NbCo2B4(112) slab [No. 71] | r2SCAN (remark: on (112), O next to Nb, H to B and Nb) | barrier to splitting adsorbed H2O in r2SCAN: 0.82 eV | energy of H2O's fragments side by side in r2SCAN: -0.91 eV | transition-state energy for splitting H2O in r2SCAN: -0.072 eV
akimotoite (MgSiO3) [R-3], interstitial B | r2SCAN (remark: with the framework broken) | binding energy of one added B atom: -6.62 eV
Cu2BeSiTe4 [No. 82] | r2SCAN | net magnetic moment: 0.00 μB per atom
HfTaN2 [No. 57] | r2SCAN | volume: 11.1 Å³ per atom
Ca3Ga3N5(-111) slab [No. 2] | LDA | surface energy: 1.28 J/m²
greenockite (cadmium monosulfide) | r2SCAN | volume: 25.4 Å³ per atom [measured: volume = 25.12 Å³/atom (diffraction)]
4H-SiC [P63mc] | r2SCAN | bulk modulus: 228 GPa [measured: bulk modulus = 220 GPa (4H, 300 K, adiabatic, from measured elastic constants)]
Co2ZrAl [Fm-3m] | r2SCAN | volume: 14.1 Å³ per atom
Sc4Te2Se [No. 166] | PBEsol | shear modulus: 36 GPa | Young's modulus: 92 GPa
K2CdSnO4 [No. 13] | r2SCAN | electronic permittivity by r2SCAN: 3.58
Cs3Mn2Br7 [No. 139] | HSE06 | calculated least direct gap: 4.66 eV
Tm3Cu4Si4 [No. 71] | r2SCAN | mean energy of a set of vacancies: 1.98 eV
Zr3AgN [No. 63] | r2SCAN | shear modulus: 64 GPa | Young's modulus: 167 GPa
AsTeSe2(-111) slab [No. 1] | r2SCAN+rVV10 | surface energy: 0.15 J/m²
Mg4Te3Se [I-42m] | r2SCAN+rVV10 | shear modulus: 14 GPa | Young's modulus: 38 GPa
CaCu5-type lanthanum pentanickel | r2SCAN | bulk modulus: 147 GPa [measured: bulk modulus = 126.8 GPa (single crystal)]
PaFeAl [No. 189] | r2SCAN | density: 10.02 g/cm³ | energy above competing phases: 108 meV/atom | cohesive energy: 5.11 eV/atom | states at Fermi level: 0.87 per eV per atom
Ag8Mg3Ga4WF28 [No. 1] | r2SCAN | density: 5.64 g/cm³ | cohesive energy: 4.04 eV/atom
LaCuOS (lanthanum copper oxysulfide) [No. 129] | r2SCAN | volume: 16.9 Å³ per atom [measured: volume = 17.00 Å³/atom (diffraction)]
Sr20Au7SbO32 [No. 121] | r2SCANh | calculated band gap: 0.98 eV
Sr4Pd3Ge [No. 25] | r2SCAN | volume: 28.4 Å³ per atom
Gd6WO12(0001) slab [No. 148] | HSE06, as a correction to r2SCAN+rVV10 | ionisation energy by HSE06: 6.80 eV | electron affinity by HSE06 at the most stable face: 2.45 eV
Rb4OI [No. 129] | r2SCAN+rVV10 | volume: 44.8 Å³ per atom
Bi3(TeO6)(BO3) [No. 173], neutral O vacancy | r2SCAN | change of the net moment by a vacancy: 0.00 μB
Ca3Pt2Bi3 [Cmcm], neutral Ca vacancy, Ca-rich | r2SCAN | formation energy: 2.45 eV
SrIF (strontium fluoride iodide) [No. 129] | HSE06 | calculated least direct gap: 5.53 eV
Hg5Te4S [No. 156] | a learned potential, harmonic, on a structure that the potential relaxed and DFT didn't | lowest optical phonon at Γ (negative if imaginary) by a learned potential: 10 cm⁻¹ | highest phonon at Γ without the LO shift by a learned potential: 266 cm⁻¹ | lowest phonon among the waves that double the cell (negative if imaginary) by a learned potential: -7 cm⁻¹ | most imaginary phonon (negative, or 0 if there is none) by a learned potential: -7 cm⁻¹ | top of the phonon spectrum by a learned potential: 267 cm⁻¹
RhAs (rhodium monoarsenide) [No. 62] | r2SCAN+rVV10 | bulk modulus: 179 GPa
MnPt8(301) slab [No. 139] | r2SCAN | adsorption energy of CO by r2SCAN: -1.86 eV | adsorption energy of C by r2SCAN: 2.61 eV | adsorption energy of C less that of CO by r2SCAN: 4.48 eV
Pd4Ge [No. 2] | r2SCAN | density: 11.08 g/cm³ | energy above competing phases: 25 meV/atom | cohesive energy: 4.39 eV/atom | states at Fermi level: 0.47 per eV per atom
Sc6Ir5Zn [No. 71] | r2SCAN (remark: with most of the surface rearranged) | elongation of the equilibrium shape: 1.01 | flatness of the equilibrium shape: 1.02 | share of the equilibrium shape on its main form of face: 23 % | mean surface energy of the equilibrium shape: 1.817 J/m² | formation energy of a 5 nm particle: -0.774 eV per atom | sphericity of the equilibrium shape: 0.96
stannite Ag2CdGeSe4(001) slab [No. 121] | RPBE (remark: relaxed again to a volume 10% larger than its try's) | adsorption energy of H by RPBE: 0.88 eV